TaCr₂MnO₈ [#8] by HSE06 hybrid DFT (remark: doubtful) => theoretical band-gap energy 1.02 eV
dilithium oxide [#62], external pressure of 8 GPa by DD-RSH-CAM => theoretical band-gap energy 10.42 eV; vs observed: Li2O (Fm-3m) at ambient pressure: band gap = 8.0 eV (single crystal)
CrIr₂ [#8] by HSE06 hybrid DFT => theoretical band-gap energy 0.00 eV
MgCu₈ [#139] by r2SCAN meta-GGA => theoretical band-gap energy 0.00 eV
In3GaPAs3 [Cm] by HSE06 hybrid DFT => theoretical band-gap energy 0.67 eV
zirconium(IV) silicate [#65] by GW (G0W0 from HSE06) => theoretical band-gap energy 3.82 eV; vs observed: ZrSiO4 (phase not stated): band gap = 6.5 eV
Ca₂Li₂STeF₂ [#99] by HSE06 hybrid DFT => theoretical band-gap energy 2.70 eV
CuFeBr₂I₂ [#1], +2% biaxial (001) strain at constant perpendicular cell length by r²SCAN+rVV10 => theoretical band-gap energy 0.85 eV
SnPSe [#71] by DFT (PBEsol) => theoretical band-gap energy 0.00 eV
YFe₂ [#227] by HISS => theoretical band-gap energy 0.00 eV
C6H8As2O4 [P21/c] by HSE06+D3(BJ) => theoretical band-gap energy 0.00 eV
MnGa₄ [#229] by HSE06 hybrid DFT (remark: not the ground state) => theoretical band-gap energy 0.00 eV; vs observed: band gap = 0 eV (a metal, no gap)
Ba₂CoZnO₂S₂ [#156], biaxially strained by +3.6% in the (0001) plane by HSEsol => theoretical band-gap energy 2.66 eV
Rh₄Ni₃PtGe₄ [#215], external pressure of 12 GPa by HSE06 hybrid DFT => theoretical band-gap energy 0.00 eV
AgCNTe [#58] by HSE06 hybrid DFT => theoretical band-gap energy 2.82 eV
CdPb₄S₄Se [#160] by mBEEF => theoretical band-gap energy 0.99 eV
A15 triniobium germanide, biaxially strained by -1.5% in the (111) plane by PBEsol+DMFT => theoretical band-gap energy 0.00 eV; vs observed: unstrained Nb3Ge (A15, Pm-3n): band gap = 0 eV (a metal, no gap)
NaSr₂Fe₂N₃ [#15], -4.5% uniaxial strain parallel to [100] by PBEsol+DMFT => theoretical band-gap energy 0.00 eV
Heusler YPd₂Sb by GW (G0W0 from PBEsol) => theoretical band-gap energy 0.00 eV
CrMoCN [#156], biaxially strained by -1% in the (0001) plane by WC => theoretical band-gap energy 0.00 eV
Ga2Al4Sb3As3 [Cm] by DFT-LDA (remark: doubtful: the gap is so narrow that the bands may be crossed or inverted) => theoretical band-gap energy 0.03 eV
C₃₈H₂₂ [#14], external pressure of 2 GPa by DD-RSH-CAM => theoretical band-gap energy 2.45 eV
AlScGe₂O₇ [#5] by HSE06 hybrid DFT => theoretical band-gap energy 5.86 eV
TiAl₅TaRe₂ [#8] by DFT (PBEsol) => theoretical band-gap energy 0.00 eV
CsCuBr₂I [#139], using the CsAgBr₂I cell parameters by B1WC => theoretical band-gap energy 0.88 eV
CdIn₂SiO₆ [#146], +4.5% uniaxial strain parallel to [0001] by DFT (PBEsol) => theoretical band-gap energy 1.14 eV
GaSe₂ [#1] by AM05 => theoretical band-gap energy 0.55 eV
TiCoCu [#63] by DFT (PBEsol) => theoretical band-gap energy 0.00 eV
Ti₂Fe₂Rh₂SiAl [#115] by HSE03 => theoretical band-gap energy 0.00 eV
stibnite (diantimony trisulfide), strained +0.75% in shear between [001] and [010] by CAM-B3LYP => theoretical band-gap energy 4.40 eV; vs observed: unstrained Sb2S3 (orthorhombic, Pnma): band gap = 1.72 eV (298 K, direct)
molybdic anhydride-II, -1.5% uniaxial strain parallel to [100] by r2SCAN meta-GGA => theoretical band-gap energy 1.95 eV; vs observed: unstrained MoO3 (α, orthorhombic, Pnma): optical gap = 3.1 eV (powder, 298 K, approximate, UV-Vis diffuse reflectance)
C₉H₃F₂NO₂S [#15] by HSE12 => theoretical band-gap energy 4.13 eV